{"formula": "CsBaI3", "sg": "Pnma, No. 62", "xc": "DFT-PBEsol", "calculated smallest direct gap [eV]": 3.611}
{"formula": "HfSnSe4", "case": "ultrathin sheet", "xc": "DFT-HSE06", "calculated band gap [eV]": 0.00}
{"formula": "ordered PtGe0.375Si0.625", "sg": "Cm, No. 8", "case": "fixed Ni8Ge3Si5 cell", "xc": "DFT-PBE", "calculated band gap [eV]": 0.00}
{"formula": "wurtzite InAs", "sg": "P63mc", "case": "on the lattice of InP", "xc": "MACE-MPA-0 (machine-learned potential)", "elastic constant C44 [GPa]": 17.35, "Poisson's ratio (Hill average)": 0.390, "longitudinal speed of sound in a polycrystal [km/s]": 4.281, "transverse speed of sound in a polycrystal [km/s]": 1.821, "elastic Debye temperature [K]": 205.1, "lab value": "unstrained InAs (F-43m): Poisson's ratio 0.282 (isotropic average of measured elastic constants), longitudinal speed of sound 4.28 km/s, transverse speed of sound 2.35 km/s; unstrained InAs (sphalerite, F-43m): Debye temperature 249 K (0 K)"}
{"formula": "Sr3LaCoO6", "sg": "R-3c", "xc": "DFT-r2SCAN", "calculated gap between filled and empty bands at the mesh's k-points, which can be wider than the band gap (0 if under 0.1 eV) [eV]": 1.95}
{"formula": "LiIn3", "sg": "Pm-3m", "xc": "DFT-PBEsol", "density [g/cm³]": 6.562, "mean distance to the nearest neighbour [Å]": 3.156, "lattice constant a [Å]": 4.463, "mean distance from the Li site to its 12 nearest neighbours [Å]": 3.156}
{"formula": "Hf2ZrNbO8", "sg": "Pmm2, No. 25", "case": "(001) in-plane biaxial strain of +2%", "xc": "PET-OMat-S (machine-learned potential)", "energy relative to the unstrained cell [meV/atom]": 14.61, "mean in-plane stress, positive in tension [GPa]": 10.12}
{"formula": "AgNiAsCl", "sg": "R3m", "case": "+0.8% biaxial strain in the (0001) plane", "xc": "DFT-PBE", "strain normal to the (0001) plane [%]": -0.726}
{"formula": "AlIn2GaAs2Sb2", "sg": "Pmm2, No. 25", "xc": "DFT (LDA)", "formation energy [eV/atom]": -0.19}
{"formula": "HfSnS2Se2", "sg": "P3m1", "case": "at 4 GPa", "xc": "PBE+D3(BJ)", "volume [Å³/atom]": 21.7}
{"formula": "HfZrTa2O8", "sg": "Pm", "case": "-4.5% uniaxial strain along [100]", "xc": "PET-MAD-S 1.6 (machine-learned potential)", "energy relative to the unstrained cell [meV/atom]": 10.27, "uniaxial stress, positive in tension [GPa]": -7.881}
{"formula": "La5Fe6Co13", "sg": "R-3m, No. 166", "xc": "DFT-PBE", "volume [Å³/atom]": 15.3}